Simulation summary

SnSb2S2Te2, 2D form, -0.5% in-plane biaxial strain
functional: HSE06@PBE
theoretical smallest direct gap: 0.567 eV

Sn2ZrGeS4Se4 [C2, no. 5]
functional: PBEsol0
theoretical smallest direct gap: 2.984 eV

CsCl-type RbCl, (110) biaxial strain, ε = -0.5%
functional: GW (G0W0@LDA)
theoretical smallest direct gap: 7.849 eV
experiment: unstrained RbCl (rocksalt, Fm-3m): band gap = 8.2 eV (80 K, direct, Γ15(3/2)-Γ1 interband threshold, optical absorption)

Ba2BiTaO6 [Pmm2, no. 25], +2% uniaxial strain parallel to [001]
functional: HSE06@PBE
theoretical smallest direct gap: 3.401 eV
experiment: Ba2BiTaO6 (R-3): band gap = 3.2 eV (film, 40 nm, optical absorption)

Se [P3121], -0.8% biaxial strain in the (0001) plane
functional: HSE06@PBE
theoretical smallest direct gap: 1.000 eV
experiment: unstrained Se (P3221): smallest direct gap = 1.95 eV (at an unstated temperature)

MoWS2Se2 [P3m1, no. 156]
functional: r²SCAN
theoretical smallest direct gap: 1.535 eV
experiment: MoWS2Se2 (alloy, P63/mmc): optical gap = 1.74 eV (nanostructure, UV-Vis absorbance)

BaSnGe3O9 [P-6c2, no. 188]
functional: SCAN
theoretical smallest direct gap: 3.632 eV

PbZnSSe [P3m1, no. 156]
functional: HSE
theoretical smallest direct gap: 2.284 eV